Compound, Space group, Case, Theory, Result, experiment
Mn2Ni4AlSb, P4/mmm, -, r²SCAN, volume 12.8 Å³/atom, -
spinel CoGa2O4, -, -, r²SCAN+U, density 5.98 g/cm³, -
tetragonal YAu2, No. 139, -, r²SCAN, volume 20.9 Å³/atom, -
Y2CoGe6, Amm2, -, r²SCAN, volume 19.1 Å³/atom, -
Mg2SbI, P-3m1, -, HSE06, calculated least direct gap 2.40 eV, -
NH3 phase I, No. 198, -, r²SCAN, formation energy -0.34 eV/atom, -
tetragonal Ca3Mn2O7, No. 139, -, r²SCAN+U, formation energy -2.67 eV/atom, -
CdSiAs2, Pna21, -, r²SCAN+rVV10, volume 23.7 Å³/atom, -
tetragonal YbOBr, No. 129, -, r²SCAN+rVV10, volume 19.5 Å³/atom, volume = 19.84 Å³/atom (diffraction)
hexagonal BaAgP, No. 187, -, HSE06, volume 26.2 Å³/atom, BaAgP (P63/mmc): volume = 25.76 Å³/atom (diffraction)
trigonal ordered MnGe0.5Si0.5Te3, No. 157, -, r²SCAN, largest atomic moment 4.18 μB; magnetisation 0.31 T; size of the spin polarisation at Fermi level 100 %; lead of parallel spins over the best other order 29 meV per magnetic atom, -
monoclinic Ca3CoTc4O12, No. 6, -, r²SCAN+U, largest atomic moment 2.55 μB, -
tetragonal SrCa2H4Te, No. 123, start: r²SCAN, GW (G0W0 from r²SCAN), calculated band gap 1.87 eV, -
CsMgP, P4/nmm, -, PBE, volume 30.5 Å³/atom, -
tetragonal LaTiGe, No. 129, -, r²SCAN+rVV10, magnetic moment 0.14 μB/atom, -
monoclinic CoNi3Ge3Sb, No. 6, -, r²SCAN, largest atomic moment 0.78 μB; magnetisation 0.00 T; size of the spin polarisation at Fermi level 0.0 %; lead of parallel spins over the best other order -16 meV per magnetic atom, -
orthorhombic Ti2Ni5Pt, No. 63, -, "PBEsol, at 300 K with vibrations", volume at 300 K with vibrations by PBEsol 12.05 Å³ per atom, -
monoclinic Hg2CdO2, No. 12, "gap: HSE06, wavelength: 589, thickness: 500", r²SCAN with independent particles and HSE06's gap, electronic permittivity by independent particles 7.24, -
olivine-type Mg2SiS4, -, -, "G0W0 from r²SCAN, before the exciton", "calculated band gap by G0W0, before the exciton 4.94 eV", -
tetragonal BaLuHgF7, No. 107, -, r²SCAN, density 7.64 g/cm³; energy above competing phases 55 meV/atom; cohesive energy 4.77 eV/atom, -
tetragonal LiPd2H2, No. 139, -, r²SCAN, magnetic moment 0.00 μB/atom, -
trigonal KBe4SbO7, No. 156, -, r²SCAN, density 4.13 g/cm³; energy above competing phases 108 meV/atom; cohesive energy 5.39 eV/atom, -
orthorhombic Rb2CoMn2S4, No. 21, -, r²SCAN, density 3.65 g/cm³; energy above competing phases 24 meV/atom; cohesive energy 3.85 eV/atom, -
orthorhombic HfONH, No. 62, -, r²SCANh, magnetic moment 0.00 μB/atom, -
shandite-type Rh3Tl2S2, -, -, r²SCAN+rVV10, volume 18.4 Å³/atom, -
tetragonal LiThMnGe2, No. 131, -, r²SCAN, largest atomic moment 3.63 μB; magnetisation 0.43 T; size of the spin polarisation at Fermi level 17 %; lead of parallel spins over the best other order 52.8 meV per magnetic atom, -
Li3Mo6N8, R-3m, -, PBEsol, volume 10.2 Å³/atom, -
BaCu2Se2, Pnma, -, HSE06, calculated band gap 1.75 eV, band gap = 1.63 eV (diffuse reflectance)
tetragonal Rh2CrSb, No. 139, -, r²SCAN, largest atomic moment 3.36 μB; magnetisation 0.00 T; size of the spin polarisation at Fermi level 0.0 %; lead of parallel spins over the best other order -185 meV per magnetic atom, -
Cs3MgCl5, I4/mcm, -, r²SCAN, formation energy -2.27 eV/atom, -
orthorhombic CuF2, No. 60, -, r²SCAN+D4, formation energy -1.82 eV/atom, "CuF2 (monoclinic, P21/c): formation enthalpy = -538.9 kJ/mol (298 K)"
tetragonal UFe2Si2, No. 139, -, r²SCAN, magnetic moment 0.43 μB/atom, -